Calculated properties

Formula & Space group & System & Functional & Remark & Result & expt. \\
\hline
MoRuN2 & P63/mmc & neutral ruthenium vacancy defect, 32-atom supercell & PBEsol & - & density of states N(E) averaged over approximately E_F ± 0.4 eV 0.620 states/eV per atom & - \\
Pt4Al2P3I3 & P3m1 & - & PBEsol & - & calculated E_g 0.0 eV & - \\
(100) CaMnCoP2 surface & I-4m2 & 5.7-Å-thick slab & rev-vdW-DF2 & doubtful & work function φ 4.3 eV & - \\
diamond (C) & - & (111) facet, slab thickness 22.6 Å, H-passivated & PBE & - & calculated min. direct gap 2.548 eV & bulk C (diamond, Fd-3m): smallest direct gap 7.4 eV (300 K) \\
Nb3CN2 & P-6m2 & neutral nitrogen vacancy defect, 24-atom supercell & PBE & - & mean outward displacement of first-shell atoms from the defect site 0.026 Å; largest atomic shift in the host crystal 0.026 Å & - \\
Ti2WNbSi4 & Pmm2 & - & PBE & - & volume 15 Å^3/atom & - \\
HfZrTi2O8 & P2 & neutral hafnium antisite on the titanium site (site 1 of 2), vs. pure elements, 24 atoms/cell & revTPSS & doubtful: it includes the strain energy of another functional's geometry & formation energy -0.9 eV & - \\
(100) Ga3Al2P3As2 surface & Imm2 & 7.8-Å-thick slab & PBE & - & electron affinity χ 4.0 eV & - \\
LiOH & P4/nmm & nanosheet, 2-layer & r2SCAN+D3(BJ) & - & thickness t measured between outermost atomic centres 7.766 Å; average layer spacing d_avg 4.161 Å & - \\
CoFe & - & (010) thin film, around 10 Å thick, {110} surface in the parent cubic setting, substitutional Ti on the outermost Fe sites & PBE & - & net magnetization 1.3 μB per atom & - \\
(0001) alpha-Ti surface & - & 11.5-Å-thick slab & r2SCAN & - & work function φ 4.6 eV & work function 4.45 eV ((0001) face) \\
(11-20) CuPt-ordered AlGaAs2 surface & - & 8.1-Å-thick slab & HSE06@PBE & - & calculated E_g 1.7 eV & - \\
InF3 & R-3c & - & PBEsol & - & cell length a 5.406 Å; unit-cell edge length c 14.48 Å; ρ 4.670 g cm⁻³; mean nearest-neighbour distance 2.080 Å; shortest interatomic distance 2.080 Å & a = 5.419, c = 14.43 Å (VF3 type), density 4.39 g/cm³ (hexagonal, 298 K) \\
MgScSe2I & I-4m2 & - & rev-vdW-DF2 & - & harmonic mean of the directional hole effective masses 1.206 mₑ & - \\
SnSb2Te4 & R-3m & nanosheet, 1-layer slab & rVV10 & - & electron affinity χ 4.5 eV & - \\
SnSiGe2 & Pm & gallium-on-silicon substitution (site 1 of 3), sublattice concentration 1/6 & revTPSS & doubtful: it includes the strain energy of another functional's geometry & ΔE_sub -0.1 eV & - \\